{"formula": "Cd2HgTe3", "sg": "I-4m2", "case": "-2.4% biaxial strain in the (001) plane", "xc": "PET-OMAD-S (machine-learned potential)", "remark": "without LO-TO splitting", "highest phonon wavenumber at q = 0 (without LO–TO splitting) [cm-1]": 153}
{"formula": "BaPtZnGa", "sg": "R3m", "xc": "PET-OMAD-S (machine-learned potential)", "ΔE_f [eV per atom]": -0.57}
{"formula": "PbSn", "sg": "R-3m", "case": "+3% (10-10) biaxial strain, out-of-plane dimension fixed", "xc": "LDA", "remark": "without LO-TO splitting", "highest phonon wavenumber at q = 0 (without LO–TO splitting) [cm-1]": 76}
{"formula": "CsK3Cl4", "sg": "R-3m", "case": "-0.8% uniaxial strain along [11-20]", "xc": "PBE", "volume [A^3/atom]": 35.1}
{"formula": "SrZrAs2", "sg": "R-3m", "xc": "PBEsol", "mass density [g cm⁻³]": 5.667, "mean nearest-neighbour distance [angstrom]": 2.821, "cell parameter a [angstrom]": 3.979, "unit cell dimension c [angstrom]": 21.08, "mean distance between the arsenic site and the 6 closest atoms [angstrom]": 2.899}
{"formula": "Li3FeN2", "sg": "Ibam", "case": "under +1.8% shear between [001] and [100]", "xc": "PBE", "net spin moment [μ_B/atom]": 0.16}
{"formula": "TiN", "case": "+2.4% biaxial strain parallel to (001)", "xc": "PBE", "computed bandgap [eV]": 0.00, "expt.": "unstrained TiN (rock-salt (B1), Fm-3m): band gap 0 eV (a metal, no gap)"}
{"formula": "ScTaInC", "sg": "P-6m2", "xc": "PET-OMat-S (machine-learned potential)", "lowest optical phonon frequency at Γ (imaginary shown as negative) [cm-1]": 51.57}
{"formula": "Ag2PbAsI", "sg": "P3m1", "case": "+1.5% biaxial strain parallel to (0001)", "xc": "MACE-MPA-0 (machine-learned potential)", "remark": "without LO-TO splitting", "highest phonon wavenumber at q = 0 (without LO–TO splitting) [cm-1]": 171}
{"formula": "WReS4", "sg": "P-6m2", "case": "P = 1.5 GPa", "xc": "rev-vdW-DF2", "volume [A^3/atom]": 17.2}
{"formula": "YNi2B2Si", "sg": "I4/mmm", "xc": "PBEsol", "c-axis resistivity scaling figure of merit (ρ_0λ) [10⁻¹⁶ Ω m²]": 13.09}
{"formula": "BaZnSe2", "sg": "R-3m", "case": "P = 6 GPa", "xc": "MACE-MPA-0 (machine-learned potential)", "volume [A^3/atom]": 24.7}
{"formula": "SrLaAlO4", "sg": "I4mm", "xc": "PBEsol", "computed bandgap [eV]": 3.02}
{"formula": "grattarolaite (Fe3PO7)", "sg": "R3m", "case": "+2.4% (0001) biaxial strain, out-of-plane dimension fixed", "xc": "LDA+U", "remark": "not the ground state", "computed bandgap [eV]": 1.66}
{"formula": "Si", "xc": "PBE", "volume [A^3/atom]": 20.4, "expt.": "volume 20.02 Å³/atom (diffraction)"}
{"formula": "LaLuAl2O6", "sg": "Pmma", "case": "Pmma order with 67% unlike pairs", "xc": "PBE+D3(BJ)", "computed bandgap [eV]": 4.27}
{"formula": "Zn2Cd3Sn3O8", "sg": "P4mm", "xc": "rev-vdW-DF2", "ΔE_f [eV per atom]": -1.09}
{"formula": "Au3Ag3Sn2", "sg": "P-6m2", "xc": "revTPSS", "remark": "doubtful: it includes the strain energy of another functional's geometry", "ΔE_f [eV per atom]": -0.11}
{"formula": "SbScS2Te", "sg": "Imm2", "xc": "PET-OMAD-S (machine-learned potential)", "volume [A^3/atom]": 29.7}
{"formula": "CaGa2As2", "sg": "R-3m", "case": "+1% uniaxial strain along [11-20]", "xc": "PBE", "mean lateral strain ε_lat [%]": -0.229}
{"formula": "PbF2", "sg": "Fm-3m", "case": "+1.2% biaxial strain parallel to (001)", "xc": "PBEsol", "m_e* [m_e]": 0.70}
{"formula": "3R-GaSe", "case": "+1% biaxial strain parallel to (0001)", "xc": "LDA", "volume [A^3/atom]": 23.7, "expt.": "unstrained GaSe (P63/mmc): volume 24.24 Å³/atom (diffraction)"}
{"formula": "Hf2TiSnS8", "sg": "Cm", "case": "+3% biaxial strain in the (100) plane, other dimensions held", "xc": "PBE+D3(BJ)", "m_e* [m_e]": 0.58}
{"formula": "TaIrSi2", "sg": "Pmc21", "xc": "TPSS", "density of states within about 0.2 eV of the Fermi energy [states/eV per atom]": 0.323}